With DFT-PBEsol, we obtain for Ag2Pd7Sn3 intermetallic [P3m1, trigonal] a volume of 16 Å³ per atom. Experiment gives InCuO2 (R-3m) at ambient pressure a volume of 13.60 Å³/atom (diffraction). Calculations on delafossite InCuO2 [R-3m] (at 1.5 GPa) with DFT-PBEsol yield a volume of 14 Å³ per atom. With DFT (LDA), we obtain for magnesium zinc oxide (MgZn2O3) [Imm2, orthorhombic] (+0.8% biaxial strain in the (001) plane) a volume of 12 Å³ per atom. In experiments on unstrained La2O3 (Ia-3), the volume is 18.62 Å³/atom (diffraction). With DFT-r2SCAN, we obtain for La2O3 [P6/mmm] (+1% biaxial strain in the (0001) plane) a volume of 23 Å³ per atom. With DFT-PBE, we obtain for CoAl (cobalt aluminide) [P213, cubic] (+0.5% uniaxial strain along [001]) a volume of 12 Å³ per atom. With DFT-PBEsol, we obtain for Ru2AsS [Pmm2, orthorhombic] (at 15 GPa) a volume of 14 Å³ per atom. As measured, unstrained TiFeO3 (R-3) has a volume of 10.53 Å³/atom (diffraction). Calculations on TiFeO3 [R3c] (+1.6% uniaxial strain along [0001]) with DFT-PBE yield a volume of 10 Å³ per atom. With PET-OMAD-S (machine-learned potential), we obtain for hafnium titanium tantalum nitride (HfTiTaN3) [P3m1, trigonal] a volume of 10 Å³ per atom. In experiments on CsF (Fm-3m), the volume is 27.11 Å³/atom (diffraction). Calculations on rock-salt cesium fluoride [Fm-3m, cubic] with DFT (LDA) yield a volume of 25 Å³ per atom. With DFT-PBEsol, we obtain for TiP (titanium monophosphide) [P63/mmc, hexagonal] a volume of 15 Å³ per atom. With DFT-r2SCAN, we obtain for tungsten molybdenum nitride (W3Mo5N8) [P3m1, trigonal] (at 6 GPa) a volume of 10 Å³ per atom. With DFT-PBE, we obtain for silver beryllium arsenide (AgBeAs) [P63/mmc, hexagonal] a volume of 17 Å³ per atom. Calculations on Zr2N2O [P21/m] (+3% biaxial strain in the (001) plane) with DFT-r2SCAN yield a volume of 13 Å³ per atom. With PET-OMat-S (machine-learned potential), we obtain for Pb3GeSn2 [P3m1, trigonal] (at 6 GPa) a volume of 33 Å³ per atom. With DFT-PBE, we obtain for LiRuN [P63mc] (+2.4% biaxial strain in the (0001) plane) a volume of 13 Å³ per atom. With rev-vdW-DF2, we obtain for Cd2SSe [Amm2, orthorhombic] a volume of 24 Å³ per atom. Calculations on CaPt5 intermetallic [P6/mmm, hexagonal] (-1% biaxial strain in the (11-20) plane) with DFT-PBEsol yield a volume of 18 Å³ per atom. With DFT-r2SCAN, we obtain for barium zirconium titanium oxide (Ba2ZrTiO6) [P4/mmm, tetragonal] (-1% biaxial strain in the (110) plane) a volume of 14 Å³ per atom. As measured, SnO2 (P42/mnm) has a volume of 11.92 Å³/atom (diffraction). With PET-OMAD-S+D3(BJ) (machine-learned potential), we obtain for anatase-type stannic oxide [I41/amd, tetragonal] a volume of 14 Å³ per atom. Measurements on LaAlO3 (Pm-3m) find a volume of 11.11 Å³/atom (diffraction). With MACE-MPA-0 (machine-learned potential), we obtain for LaAlO3 [I4/mcm] a volume of 11 Å³ per atom. With PET-OMat-S (machine-learned potential), we obtain for platinum palladium nickel germanide (PtPdNi2Ge4) [Pm, monoclinic] (-3.6% uniaxial strain along [010]) a volume of 15 Å³ per atom. With DFT-PBEsol, we obtain for cadmium gallium tantalum arsenide (Cd2GaTaAs4) [Pmm2, orthorhombic] a volume of 26 Å³ per atom. With DFT-PBE, we obtain for AuIn [Cmmm] (at 4.5 GPa) a volume of 20 Å³ per atom. Measurements on unstrained AlFe2B2 (Cmmm) find a volume of 9.28 Å³/atom (diffraction). With DFT-PBE, we obtain for AlFe2B2 MAB phase (-0.8% biaxial strain in the (001) plane) a volume of 9 Å³ per atom. Experimentally, In2O3 (R-3c) has a volume of 12.61 Å³/atom (diffraction). With DFT (LDA), we obtain for corundum-type indium sesquioxide a volume of 13 Å³ per atom. With rev-vdW-DF2, we obtain for Ge2Sc2Se5 [P-3m1, trigonal] a volume of 24 Å³ per atom. In experiments on RbAu5 (P6/mmm), the volume is 21.29 Å³/atom (diffraction). Calculations on RbAu5 intermetallic [P6/mmm, hexagonal] with DFT-PBE yield a volume of 23 Å³ per atom. With PET-OMAD-S (machine-learned potential), we obtain for CoNi2Si6 [I4/mmm] a volume of 13 Å³ per atom. Experiment gives unstrained TiN (Fm-3m) a volume of 9.49 Å³/atom (diffraction). Calculations on rock-salt TiN [Fm-3m] (+0.75% biaxial strain in the (001) plane) with DFT-PBEsol yield a volume of 9 Å³ per atom. Calculations on SnSi2O6 [C2, monoclinic] (-2.4% biaxial strain in the (001) plane) with rigid-ion Morse (force field) (remark: doubtful: it relaxed to a cell whose proportions differ from the given one's by over 8%) yield a volume of 14 Å³ per atom. Calculations on lead tin titanium sulfide (Pb2SnTiS6) [Amm2, orthorhombic] with DFT-PBEsol yield a volume of 27 Å³ per atom. Calculations on TiSiO4 (titanium orthosilicate) [F-43m, cubic] (-0.75% biaxial strain in the (001) plane) with DFT-PBE yield a volume of 21 Å³ per atom.